Computed values

## AgGa2Ge (P4/mmm)
MS-B86bl results
remark: doubtful
average electron speed at the Fermi level: 11.26 10⁵ m/s

## AlGaSeS (Pm)
r²SCAN+D3(BJ) results
theoretical band-gap energy: 1.68 eV

## Cd2Be2SSe3 (P3m1)
PET-OMAD-S (machine-learned potential) results
average volume per atom: 21.5 Å^3/atom

## wurtzite cadmium telluride (P6_3mc), ε_[0001] = -1%, uniaxial
DFT-PBEsol results
theoretical band-gap energy: 0.72 eV
experimental value: CdTe (P63mc): band gap = 1.47 eV (film, UV-Vis absorption)